compound & symmetry & system & method & remark & calculated VBM–CBM gap [eV] & experiment \\
\hline
WMoO6 & Amm2 & - & HSE03 & - & 0.92 & - \\
M'-YTaO4 & P2/c & +1.5% biaxial strain in the (100) plane & RPBE & - & 4.09 & unstrained YTaO4 (P2/c): band gap = 5.1 eV (powder, absorption edge and luminescence excitation) \\
Au3PTe4 & I-42m & - & PBEsol & - & 0.00 & - \\
rutile O₂Sn & P4₂/mnm & - & WC & - & 0.54 & band gap = 3.3 eV (powder, diffuse-reflectance absorption edge) \\
cubic PbTiO3 & Pm-3m & - & revPBE & - & 1.67 & - \\
O₅SnW & I4mm & at 2 GPa & PBE & - & 2.07 & - \\
Rb2NaAlF6 & Fm-3m & on the lattice of K2NaAlF6 & mBJ & - & 11.23 & - \\
Cd₂GeSe₄Zn & Amm2 & at 6 GPa & r²SCAN+D3(BJ) & - & 0.00 & - \\
PtS₄Sn & P3m1 & -0.8% biaxial strain in the (0001) plane & GW (G₀W₀@LDA) & - & 1.31 & - \\
CeHf₃Si₄ & Pm & +0.5% uniaxial strain along [100] & r2SCAN & - & 0.00 & - \\
Ga₂In₄P₃Sb₃ & Cm & -0.8% biaxial strain in the (001) plane & PBEsol0 & - & 1.14 & - \\
PtSe₄Zr & P2/m & at 1.5 GPa & LAK & doubtful: the gap is so narrow that the bands may be crossed or inverted & 0.12 & - \\
Sc₂CH₂ & I4̄m2 & - & vdW-DF-cx & - & 0.87 & - \\
wurtzite MgO & P6₃mc & - & GLLB-SC & - & 6.93 & MgO (Fm-3m): band gap = 7.83 eV \\
pyrochlore Lu2Ti2O7 & Fd-3m & -3% biaxial strain in the (001) plane, other dimensions held & HSE06 & - & 4.00 & - \\
Al₃B₅N₈ & Amm2 & at 2 GPa & HSE06 & - & 4.11 & - \\
pyrochlore Bi₂O₇Os₂ & - & - & HSE06 & - & 0.00 & - \\
ordered AlAs₀.₄Sb₀.₆ & I4̄m2 & +0.5% biaxial strain in the (001) plane & HSE06 & - & 1.50 & - \\
AlAs₃Ga₂ & P3m1 & - & LDA & - & 0.78 & - \\
KNbO3 & Pm-3m & - & GW (G₀W₀@PBE) & - & 2.37 & - \\
PbHgS2 & P-4m2 & - & HSE06 & - & 1.20 & - \\
O₃Y₂ & R3̄c & - & LDA & - & 4.34 & O3Y2 (Ia-3): band gap = 5.6 eV (approximate value) \\
Ti3NiSi4 & Pm & +1.5% uniaxial strain along [001] & r2SCAN & - & 0.00 & - \\
O₄ScTa & Cmmm & - & HSE06 & - & 4.12 & - \\
NbS₄Se₄W₃ & Pm & - & r2SCAN & - & 0.00 & - \\
Cd2SSe & P-6m2 & +1.2% biaxial strain in the (0001) plane & r2SCAN & - & 0.70 & - \\
rock-salt NaCl & Fm-3m & -3% uniaxial strain along [111] & HSE06@PBE & - & 6.43 & unstrained NaCl (Fm-3m): band gap = 8.97 eV \\
BaPbSn2O6 & P4/mmm & -0.8% uniaxial strain along [110] & vdW-DF-cx & - & 1.15 & - \\
ordered HfS₀.₅Se₁.₅ & P3m1 & -1.5% biaxial strain in the (0001) plane, other dimensions held & B3LYP & - & 1.17 & unstrained HfS0.5Se1.5 (alloy, P-3m1): band gap = 1.35 eV (300 K, optical absorption edge) \\
open-framework Si (Si24) & - & - & HSE06@PBE & - & 1.06 & band gap = 1.3 eV (orthorhombic o-Si24 (CAS zeolite type), quasidirect, approximate) \\
Br₂CuO₂Sr₂ & I4/mmm & -1.2% biaxial strain in the (100) plane & PBE+D4 & - & 0.00 & - \\
Te₂W & R3m & - & HSEsol & - & 1.28 & Te2W (1T', 6-layer polytype): band gap = 0.06 eV (quantum spin Hall monolayer on bilayer graphene/6H-SiC, ARPES) \\